Calculated properties

SevenNet-l3i5 (machine-learned potential) gives tetragonal LuAlO3 [I4/mcm] an average volume per atom of 10.0 Å^3/atom.

PET-MAD-S 1.6 (machine-learned potential) predicts that monoclinic CuAu [C2/m] has an average volume per atom of 14.8 Å^3/atom. As measured, CuAu (P4/mmm) has a volume of 14.39 Å³/atom (diffraction).

r2SCAN predicts that hexagonal ThIr3B2 [P6/mmm] has an average volume per atom of 13.9 Å^3/atom. When ThIr3B2 (P6/mmm) is measured, the volume is 13.84 Å³/atom (diffraction).

PET-MAD-S 1.6+D3(BJ) (machine-learned potential) predicts that zinc-blende GaAs [F-43m] has an average volume per atom of 22.4 Å^3/atom. As measured, it has a volume of 22.59 Å³/atom (diffraction).

PBE+D3(BJ) predicts that monoclinic Bi2TeSSe [Pm] has an average volume per atom of 28.9 Å^3/atom.

PBEsol predicts that orthorhombic WTiO4 [Pmmm] has an average volume per atom of 10.8 Å^3/atom.

GFN1-xTB (tight binding) predicts that Sn2SiGe [Imm2] has an average volume per atom of 27.8 Å^3/atom.

PET-OMat-S (machine-learned potential) gives rhombohedral In2PSb [R3m] an average volume per atom of 31.4 Å^3/atom.

PET-MAD-S 1.6 (machine-learned potential) predicts that orthorhombic TiTaAgAl3 [Amm2] has an average volume per atom of 16.2 Å^3/atom.

PBE gives trigonal SnSiO4 [P321] an average volume per atom of 19.9 Å^3/atom.

PET-OMat-S (machine-learned potential) gives rhombohedral FeNiAs4 [R-3m] an average volume per atom of 16.2 Å^3/atom.

r2SCAN predicts that tetragonal CoRuAl2 [P4/mmm] has an average volume per atom of 12.3 Å^3/atom.

LDA predicts that monoclinic GaCl3 [C2/m] has an average volume per atom of 21.5 Å^3/atom.

WC gives L10 PdPt [P4/mmm] an average volume per atom of 14.8 Å^3/atom.

SevenNet-0 (machine-learned potential) predicts that YTaO4 [P21] has an average volume per atom of 12.3 Å^3/atom. Experimentally, YTaO4 (P2/c) has a volume of 12.22 Å³/atom (diffraction).

PBEsol gives trigonal CrCdSTe [P3m1] an average volume per atom of 20.9 Å^3/atom.

PBE predicts that 2H delafossite AuAlO2 has an average volume per atom of 11.5 Å^3/atom.

PBE predicts that In2AlAs3 [I-4m2] has an average volume per atom of 27.3 Å^3/atom.

rigid-ion Morse (force field) predicts that orthorhombic Ti2GeO6 [C222] has an average volume per atom of 18.5 Å^3/atom.

PBE+D3(BJ) predicts that hexagonal AlBNAs [P-6m2] has an average volume per atom of 14.9 Å^3/atom.

PBEsol gives orthorhombic LiB2C4 [Amm2] an average volume per atom of 9.2 Å^3/atom.

PET-OMat-S (machine-learned potential) predicts that monoclinic Mg4ZnS3Se2 [Cm] has an average volume per atom of 23.9 Å^3/atom.

PBEsol predicts that BaNi2As2 [C2/m] has an average volume per atom of 19.5 Å^3/atom.

EAM (force field) gives orthorhombic TiCoNi2Al2 [Amm2] an average volume per atom of 13.7 Å^3/atom.